Simulation summary

When LaLuInF7 (space group Amm2) is calculated with GGA-PBEsol, the ΔH_f is -3.5 eV atom⁻¹. We ran r²SCAN on TaNiSi (space group F-43m) (under an applied pressure of 5 GPa) and found that its length of lattice vector a is 5.586 Å, its calculated density is 10.20 g/cm³, its average nearest-neighbor distance is 2.419 Å, its minimum first-shell distance around Ta is 2.419 Å, its distance from tantalum to the furthest atom in its first coordination sphere is 2.419 Å and its (V − V_0)/V_0 is -2.329 %. When 4H-ZnS (uniaxial [0001] strain of -0.5%) is calculated with Stillinger-Weber (force field), the volume per atom is 20 Å³ per atom. Measurements on unstrained ZnS (4-layer polytype, P63mc) find a volume of 19.81 Å³/atom (diffraction). We ran r²SCAN on ZrRu6P4 (space group P-6m2) and found that its calculated density is 9.079 g/cm³, its average nearest-neighbor distance is 2.371 Å, its length of lattice vector a is 6.840 Å, its c-axis lattice parameter is 3.708 Å and its avg. NN distance at the Zr site (12 neighbors) is 2.938 Å. We ran r²SCAN on Hf2NbNi6Ga3 (space group Immm) and found that its ΔH_f is -0.5 eV atom⁻¹. We ran r²SCAN on EuAg3Ga (space group I4mm) and found that its magnetic moment per atom is 1.4 μB/atom. When Zr4InSnN2 (space group P-6m2) is calculated with rVV10, the ΔH_f is -1.1 eV atom⁻¹. When BaMgAl (space group I4/mmm) is calculated with optB88-vdW, the ΔH_f is -0.2 eV atom⁻¹. We ran HSE on ZrNbAl4 (space group F-43m) and found that its Voigt-Reuss-Hill Poisson ratio ν_VRH is 0.206, its longitudinal sound velocity v_l (polycrystalline) is 7.407 km s⁻¹, its transverse elastic wave velocity in the polycrystal is 4.506 km s⁻¹ and its elastic Debye temperature θ_D is 581.5 K. We ran r²SCAN on Mn3Ga (space group Fm-3m) (remark: not the ground state) and found that its magnetic moment per atom is 2.7 μB/atom. Experiment gives Mn3Ga (cubic D0_3, Fm-3m) a saturation moment per atom of 0.133 μB (film, 300 K, on V-buffered MgO, possible atomic disorder). We ran r²SCAN on Ba2AuAs (space group Fm-3m) and found that its ΔH_f is -1.1 eV atom⁻¹. When Ag3Au2Zn (space group P4/mmm) is calculated with BLYP, the ΔH_f is 0.0 eV atom⁻¹. When LiZrRuAs (space group F-43m) is calculated with GGA-PBEsol, the ΔH_f is -0.6 eV atom⁻¹. When RbLi2SbBr6 (space group R-3) is calculated with PBE0, the calculated band gap is 4.4 eV. We ran LDA on Al5P2As3 (space group I-4m2) (+2% (110) biaxial strain) and found that its ΔE vs. the undeformed cell is 6.246 meV per atom and its ⟨σ_∥⟩ (tension positive) is 2.293 GPa. When Al3GaP2As2 (space group Amm2) (+0.8% uniaxial strain along [100]) is calculated with GGA-PBEsol, the ΔE vs. the undeformed cell is 0.496 meV per atom and the uniaxial stress (tension positive) is 0.920 GPa. When Ta5Cr (space group C2/m) (+2% uniaxial strain along [001]) is calculated with r²SCAN, the density of states within about 0.2 eV of the Fermi energy is 1.141 states/eV per atom, the ΔE vs. the undeformed cell is 3.567 meV per atom and the uniaxial stress (tension positive) is 3.252 GPa. We ran HSE06+D3 on TaSe2H (space group R3m) and found that its calculated band gap is 2.4 eV. We ran PET-OMat-S (machine-learned potential) on PbHgSSe (space group P3m1) and found that its ΔH_f is -0.3 eV atom⁻¹. When B1 CaO (under an applied pressure of 12 GPa) is calculated with GGA-PBEsol, the orientationally averaged electronic relative permittivity ε_r,∞ is 3.910, the orientationally averaged refractive index in the long-wavelength limit is 1.977 and the Δn (n_e − n_o) is 0.000. When CaO (NaCl type, Fm-3m) at ambient pressure is measured, the electronic permittivity is 3.28. When CaO (lime, rock-salt, Fm-3m) at ambient pressure is measured, the refractive index is 1.833 (at 656 nm). We ran LDA on Pb2Te3 (space group R-3m) and found that its volume per atom is 32 Å³ per atom. When AgCu2Zn4 (space group I4/mmm) is calculated with PET-OMAD-S (machine-learned potential), the bulk elastic modulus is 109 GPa. We ran HSE12s on BaSrGaGe (space group Amm2) and found that its lowest optical-branch frequency at the BZ center (negative for an imaginary mode) is 78.71 cm-1. When TiSn2Se6 (space group C2/m) is calculated with optB88-vdW, the density of states within about 0.2 eV of the Fermi energy is 0.344 states/eV per atom.